Simulation summary

Task: estimate the rVV10 result for B2 IrSc.
Answer: E_form -1.06 eV per atom
Measurements on it find a formation enthalpy of -180 kJ/mol (give or take 0.031, by direct synthesis calorimetry).

Q: What does vdW-DF3-opt2 give for hexaindium heptasulfide (P2₁/m)?
A: The E_form is -0.58 eV per atom.

Q: What does optB88-vdW give for wurtzite zinc sulphide?
A: The E_form is -0.89 eV per atom.
As measured, ZnS (sphalerite, F-43m) has a formation enthalpy of -206 kJ/mol (298 K).

Task: estimate the PBE result for chalcopyrite MgSiP2 (I-42d).
Answer: E_form -0.45 eV per atom

Task: estimate the vdW-DF2 result for BRe₃ (Cmcm).
Answer: E_form -0.11 eV per atom

Task: estimate the PBE result for rock-salt rubidium fluoride (Fm3̄m).
Answer: E_form -2.65 eV per atom
When it is measured, the formation enthalpy is -557.7 kJ/mol, or -2.89 eV/atom (B1, 298.15 K).

Task: estimate the r²SCAN result for stannite CZTSe.
Answer: E_form -0.47 eV per atom
In the lab, Cu2ZnSnSe4 (I-4) shows a formation enthalpy of -392 kJ/mol (calorimetry of direct synthesis from the elements).

Q: What does PBE give for gallium trifluoride (R3̄c)?
A: The E_form is -2.58 eV per atom.
In the lab, it shows a formation enthalpy of -1163 kJ/mol (298 K).

Task: estimate the PBE result for Cs₂MgSe₈Sn₃ (P2₁2₁2₁).
Answer: E_form -0.76 eV per atom

Task: estimate the optB88-vdW result for ZnBr2 (I41/acd).
Answer: E_form -0.90 eV per atom
In the lab, it shows a formation enthalpy of -328 kJ/mol (298 K).

Q: What does r2SCANh give for La₃LuSe₆ (Pnnm)?
A: The E_form is -2.37 eV per atom.

Q: What does BLYP give for rock-salt lithium bromide (Fm3̄m)?
A: The E_form is -1.63 eV per atom.
In the lab, it shows a formation enthalpy of -83.9 kcal/mol, or -1.82 eV/atom (NaCl type, 298 K).

Task: estimate the revPBE result for rhenium(III) chloride (R3̄m) (remark: it relaxed far from the starting structure).
Answer: E_form -0.65 eV per atom
Measurements on it find a formation enthalpy of -264 kJ/mol (298 K).

Task: estimate the r2SCAN+rVV10 result for thorianite (thoria).
Answer: E_form -4.25 eV per atom
As measured, it has a formation enthalpy of -1226 kJ/mol (298.15 K).

Task: estimate the PET-OMATPES (a learned potential that was trained on r2SCAN), at its own relaxed structure and not DFT's result for CoGa₃ (P4₂/mnm).
Answer: E_form -0.20 eV per atom
In the lab, it shows a formation enthalpy of -118 kJ/mol (give or take 0.023, by high-temperature direct synthesis calorimetry).

Task: estimate the SCAN result for Y-124 (Y-124).
Answer: E_form -1.93 eV per atom